Simulation summary

Q: What does r2SCAN give for Ti3MnAu8 in No. 71?
A: The crystallographic density D_x is 14.56 g/cm³, the average nearest-neighbor distance ⟨d_NN⟩ is 2.783 Å, the a is 4.849 Å, the b-axis lattice constant is 8.588 Å, the c is 9.718 Å and the average distance from Mn to its 10 nearest neighbors is 2.833 Å.

Q: What does r2SCAN give for chalcopyrite cadmium germanium diphosphide?
A: The crystallographic density D_x is 4.565 g/cm³, the average nearest-neighbor distance ⟨d_NN⟩ is 2.394 Å, the a is 5.760 Å, the c is 10.83 Å and the avg. NN distance at the P site (4 neighbors) is 2.450 Å.
In the lab, CdGeP2 (I-42d) shows a density of 4.48 g/cm³ (chalcopyrite) and a = 5.741, c = 10.775 Å.

Task: estimate the PBEsol result for YAgSe2 in No. 10.
Answer: crystallographic density D_x 5.870 g/cm³, average nearest-neighbor distance ⟨d_NN⟩ 2.670 Å, a 6.753 Å, b-axis lattice constant 4.156 Å, c 7.151 Å and lattice angle β of the conventional cell 90.18 °
As measured, YAgSe2 (orthorhombic, AgErSe2 type, P212121) has a density of 5.79 g/cm³ (X-ray density).

Q: What does r2SCAN give for KTlO2 in No. 194?
A: The crystallographic density D_x is 7.280 g/cm³, the average nearest-neighbor distance ⟨d_NN⟩ is 2.422 Å, the a is 3.441 Å, the c is 12.26 Å and the avg. NN distance at the Tl site (6 neighbors) is 2.321 Å.